| Formula | Symmetry | Case | Functional | Remark | Result | observed |
|---|---|---|---|---|---|---|
| PbAlGeH | P3m1 | - | DFT (PBEsol) | - | average DOS within approximately ±0.2 eV of the Fermi level 0.118 states/eV per atom | - |
| Pb4SnSe5 | I4/mmm | - | DFT (PBEsol) | - | atomic volume 27.9 Å³/atom | - |
| B1 cadmium oxide | - | - | PET-OMat-S (machine-learned potential) | - | atomic volume 13.7 Å³/atom | volume = 12.94 Å³/atom (diffraction) |
| NiW | P4/mmm | +3.6% shear strain between [100] and [001] | AM05+SOC | - | average DOS within approximately ±0.2 eV of the Fermi level 0.912 states/eV per atom | - |
| silver | Im-3m | - | DFT (PBE) | - | atomic volume 17.9 Å³/atom | Ag (Fm-3m): volume = 17.06 Å³/atom (diffraction) |
| ordered CdS0.5Se0.5 | R-3m | - | DFT-LDA | - | average v_F 3.596 10⁵ m/s; G_H 35.90 GPa; Young's modulus (Voigt–Reuss–Hill average) 93.81 GPa; C11 125.2 GPa; C12 56.84 GPa; C13 60.32 GPa | - |
| Ba2CuWO6 | I4/m | - | DFT (PBEsol) | - | ρ 7.752 g/cm^3; average distance from each atom to its closest neighbor 2.101 Å; lattice parameter a 5.524 Å; c 8.676 Å; mean Cu-site bond distance (CN = 6) 2.122 Å | a = 5.567, c = 8.629 Å (powder XRD) |
| rock salt tungsten carbide | - | - | r2SCAN meta-GGA | - | Poisson's ratio (Hill) 0.300; longitudinal wave speed c_L in a polycrystal 6.304 km s⁻¹; speed of sound (shear waves, polycrystal) 3.372 km s⁻¹; Debye temperature Θ_D from the average sound velocity 513.0 K | WC (P-6m2): longitudinal speed of sound = 6900 m/s, or 6.9 km/s, transverse speed of sound = 3980 m/s, or 3.98 km/s, Debye temperature = 621 K (calorimetric, per gram-atom of alloy, low-temperature heat capacity); WC (hexagonal, P-6m2): Poisson's ratio = 0.22 |
| alpha-MoSi2 | I4/mmm | - | PET-OMAD-S (machine-learned potential) | - | frequency of the lowest Γ-point optical mode (negative values denote imaginary frequencies) 274.1 1/cm | - |
| Ge2SSe | Amm2 | - | rev-vdW-DF2 | - | m_e* 0.25 m_0 | - |
| La2ScAlO6 | P4/mmm | - | WC | doubtful | m_h* (harmonic average over directions) 1.150 m_0 | - |
| TaSbO5 | C2/m | - | SevenNet-l3i5 (machine-learned potential) | - | incompressibility 186 GPa | - |
| AlB3N3P | Pmm2 | - | TPSS | doubtful: it includes the strain energy of another functional's geometry | formation energy from the elements -0.53 eV per atom | - |
| alpha-tin | Fd-3m | at 3 GPa | GFN1-xTB (tight binding) | - | atomic volume 32.9 Å³/atom | Sn (Fd-3m) at ambient pressure: volume = 34.19 Å³/atom (diffraction) |
| TlGeI3 | P21/m | - | PET-OMat-S (machine-learned potential) | - | G_H 2.69 GPa; Young's modulus (Voigt–Reuss–Hill average) 7.29 GPa; Poisson's ratio (Hill) 0.355; longitudinal wave speed c_L in a polycrystal 1.520 km s⁻¹; speed of sound (shear waves, polycrystal) 0.721 km s⁻¹; Debye temperature Θ_D from the average sound velocity 69.34 K | - |
| TiV | Cmmm | - | MEAM (force field) | - | total-energy difference E − E_P-6m2 -246.2 meV atom⁻¹ | - |
| Be3ZnO3Se | Pm | +1.5% uniaxial strain along [100], other dimensions held | DFT (PBEsol) | - | calculated band gap 0.18 eV | - |
| Ni3AgAl4 | Cmmm | +1.5% biaxial strain in the (001) plane, other dimensions held | DFT (PBEsol) | - | average DOS within approximately ±0.2 eV of the Fermi level 0.326 states/eV per atom; average of the two in-plane principal stresses (tension taken as positive) 4.566 GPa | - |
| ordered Sc0.5In0.25Al0.25N | P4/mmm | - | vdW-DF-cx | - | C13 113.2 GPa; C33 326.0 GPa; C44 149.2 GPa; Poisson's ratio (Hill) 0.210; longitudinal wave speed c_L in a polycrystal 8.372 km s⁻¹; speed of sound (shear waves, polycrystal) 5.071 km s⁻¹ | - |
| Pt3Hg | Pm-3m | +1.6% biaxial strain in the (111) plane | SCAN | - | atomic volume 16.1 Å³/atom | - |
| Hg2ZnTe3 | Imm2 | -2.25% uniaxial strain along [100] | Stillinger-Weber (force field) | - | strain energy per atom 2.486 meV atom⁻¹; applied uniaxial stress (σ > 0 for tension) -1.062 GPa | - |
| La2ScTiO6 | I4/m | - | DFT (PBE) | - | density of states at the Fermi energy 0.469 states/eV per atom; spin polarisation of the electronic states near the Fermi level 73.28 %; highest spin moment of any atom 0.438 Bohr magnetons | - |
| Mg2ZnCl6 | C2/m | +2% biaxial strain in the (100) plane | PBE+D3(BJ) | - | static ε_r 6.5 | - |
| tin disulfide | I-42d | +2.4% biaxial strain in the (001) plane | DFT (PBE) | - | static ε_r 8.6 | unstrained SnS2 (P-3m1): static permittivity = 6.2 (along c, infrared reflectivity) |